Computed values

Formula  Symmetry  System  Theory  Remark  Result  measured
monoclinic GeTi2O6 (001) surface  C2, #5  d_slab = 17.8 Å  PBE  doubtful: it includes the strain energy of another functional's geometry  surface energy σ 1.44 J m⁻²  -
half-Heusler TiPtGe  F-43m, #216  Ir(Pt), 1 out of 8  PBE  doubtful  net magnetic moment of the simulation cell (spin only) 0.353 μ_B; maximum spin magnetic moment on a single atom 0.034 μ_B  -
WSnSe4  Imma  -  PET-OMAD-S (machine-learned potential)  -  elastic Debye temperature θD 184.8 K  -
cubic YAu4Ag  F-43m, #216  Cd(Au), 1 out of 16  LDA  -  density of states within about 0.4 eV of the Fermi energy 0.468 states/eV per atom  -
SrCu2Sb2  P4/nmm  (100) surface, 9.2 Å film  PBE  -  ⟨dNN⟩ 2.756 Å; film thickness t from the outermost nuclear positions 7.283 Å; minimum atomic pair distance r_min 2.584 Å  -
WMoC2  Pmm2  neutral W vacancy, 32-atom cell  LDA  -  density of states within about 0.4 eV of the Fermi energy 0.311 states/eV per atom  -
hexagonal Ir3Co3Al2  P-6m2, #187  -  PBE  -  density of states within about 0.4 eV of the Fermi energy 1.275 states/eV per atom; spin polarization near the Fermi level -32.95 %; maximum spin magnetic moment on a single atom 1.028 μ_B  -
cubic Cs2PtCl6  Fm-3m, #225  -  r2SCAN0  -  computed largest gap near EF 4.467 eV; computed ε(lowest unoccupied) − ε(highest occupied) 4.467 eV  optical gap 2.16 eV (powder)
YCI  -  sheet  revPBE  -  density of states within about 0.4 eV of the Fermi energy 0.241 states/eV per atom  -
tetragonal TiHfCN  P4mm, #99  -  r2SCAN+rVV10  doubtful: it includes the strain energy of another functional's geometry  ΔEf -1.61 eV/atom  -
trigonal MoN  P3m1, #156  N(i)⁰, supercell of 36 atoms, under molybdenum-rich conditions  PBEsol  -  defect formation energy 4.00 eV  -
monoclinic ordered In0.8Al0.2P0.4As0.6 (100) surface  C2, #5  d_slab = 18.7 Å  SCAN  -  computed lowest direct band-gap energy E_dir 1.200 eV  -